BaBTe$_{3}$ (space group P1) by PBEsol -> V/N 34.2 Å^3/atom
SrPtAl$_{2}$ (space group R3m) by r2SCAN -> V/N 23.5 Å^3/atom
Rb$_{2}$HfCl$_{2}$I$_{4}$ (space group C2/m), -1% uniaxial strain along [100] by HSEsol -> V/N 36.9 Å^3/atom
Ta2WSnSe8 (space group P3m1) by LDA -> V/N 21.2 Å^3/atom
chalcopyrite copper gallium ditelluride, +0.75% uniaxial strain along [001] by optB88-vdW -> V/N 29.0 Å^3/atom
TiPd2 (space group I4/mmm), +1% uniaxial strain along [100] by LAK -> V/N 16.1 Å^3/atom
MgCd$_{2}$Se$_{3}$ (space group P6$_{3}$mc) by PBEsol -> V/N 27.5 Å^3/atom
dipotassium peroxide (KO) (space group C2/m) by PBEsol -> V/N 19.2 Å^3/atom; vs experiment: KO (Cmce): volume 19.10 Å³/atom (diffraction)